[PET-OMAD-S (machine-learned potential)] CdZn2O3 (space group Cm, #8), shear strain of +0.75% between the [100] and [010] directions: energy relative to the unstrained cell = 0.058 meV/atom, shear stress = 0.189 GPa
[DFT-PBE] CsGeI2Br (space group Pmmm, #47), (001)-plane biaxial strain: +1%: hole mass (harmonic mean over directions) = 0.401 m_e, energy relative to the unstrained cell = 0.938 meV/atom, mean in-plane stress, positive in tension = 0.357 GPa
[DFT (r2SCAN)] C15b MgCu4Sn, under uniaxial strain of -1% in the [110] direction: density of states within about 0.2 eV of the Fermi level = 0.143 states/eV per atom, energy relative to the unstrained cell = 0.873 meV/atom, uniaxial stress, positive in tension = -1.770 GPa
[DFT (r2SCAN)] dhcp aluminum, P = 1.5 GPa: lattice constant a = 2.811 Å, lattice constant c = 9.156 Å, density = 2.860 g/cm³, mean distance to the nearest neighbour = 2.806 Å, shortest distance from Al to its first shell of neighbours = 2.806 Å, longest distance from Al to its first shell of neighbours = 2.811 Å [lab value: Al (phase not stated) at ambient pressure: density 2.7 g/cm³ (4.2 K, 99.7% purity)]
[CHGNet 0.3.0 (machine-learned potential)] ordered Ta0.5Nb0.5O2 (space group Cmmm, #65): lowest optical phonon at the zone centre (negative if imaginary) = 43.60 cm⁻¹
[DFT-PBE] Na2CeTe2F (space group Cmmm, #65): volume = 32 Å³ per atom
[DFT (r2SCAN)] Ce3ZrO8 (space group P4/mmm, #123): formation energy = -3.7 eV per atom
[PBE+D3(BJ)] VSSe (space group P-6m2, #187): density of states within about 0.2 eV of the Fermi level = 0.516 states/eV per atom, spin polarisation near the Fermi level = -25.71 %, largest spin moment on one atom = 0.759 μB
[r²SCAN+rVV10] ordered Si1.5Sn0.5C (space group P3m1, #156), P = 4 GPa (remark: doubtful: the k-mesh, or the interpolation on it, may be too coarse): density of states within about 0.2 eV of the Fermi level = 0.263 states/eV per atom
[GW (G₀W₀@PBE)] Pb2HfTiO6 (space group P4/mmm, #123): calculated band gap = 2.6 eV
[HSE06@PBE] ordered GaTe0.5Se0.5 (space group R3m, #160), (0001)-plane biaxial strain: -3.6%: calculated smallest direct gap = 1.684 eV [lab value: GaTe0.5Se0.5 (alloy, monoclinic, C2/m): band gap 1.8 eV (nanostructure, photoluminescence)]
[DFT (r2SCAN)] HfZrO4 (space group Pc): lattice constant a = 5.134 Å, lattice constant b = 5.204 Å, lattice constant c = 5.312 Å, density = 7.916 g/cm³, mean distance to the nearest neighbour = 2.081 Å, β of the conventional cell = 99.42 °
[DFT (r2SCAN)] TiMn2 Laves phase, (0001)-plane biaxial strain: -2.25%: strain normal to the (0001) plane = 2.388 %
[DFT-PBEsol] tantalum pentoxide (space group Cmmm, #65), (001)-plane biaxial strain: -0.8%: longest distance from Ta to its first shell of neighbours = 2.178 Å, strain normal to the (001) plane = 0.087 %
[PBE+U] LiCoMo2O8 (space group C2/c, #15): volume = 11 Å³ per atom
[SevenNet-l3i5 (machine-learned potential)] MnZrO3 (space group R-3, #148): volume = 13 Å³ per atom
[MACE-MPA-0+D3(BJ) (machine-learned potential)] Sc4InN5 (space group R-3m): formation energy = -1.7 eV per atom
[PET-OMAD-S (machine-learned potential)] Ga4AsPN2 (space group P-42m, #111): bulk modulus = 110 GPa
[DFT (r2SCAN)] ThTi2O6 (space group C2/c), +1% uniaxial strain along [010]: mean electron effective mass = 3.15 electron masses
[PET-OMat-S (machine-learned potential)] CoPtAl (space group P3m1): lowest optical phonon at the zone centre (negative if imaginary) = 88.08 cm⁻¹
[PET-OMat-S (machine-learned potential)] BeSc3PS4 (space group P-43m, #215) (remark: without LO-TO splitting): highest zone-center phonon frequency = 636 cm⁻¹
[PW91] ZrZnP (space group P-62m, #189): density of states within about 0.2 eV of the Fermi level = 0.573 states/eV per atom
[DFT-PBEsol] orthorhombic La-123, (001)-plane biaxial strain: -3% (remark: doubtful): energy relative to the unstrained cell = 23.10 meV/atom
[DFT-PBE] MnFe2Co2 (space group Fmmm, #69): formation energy = 0.1 eV per atom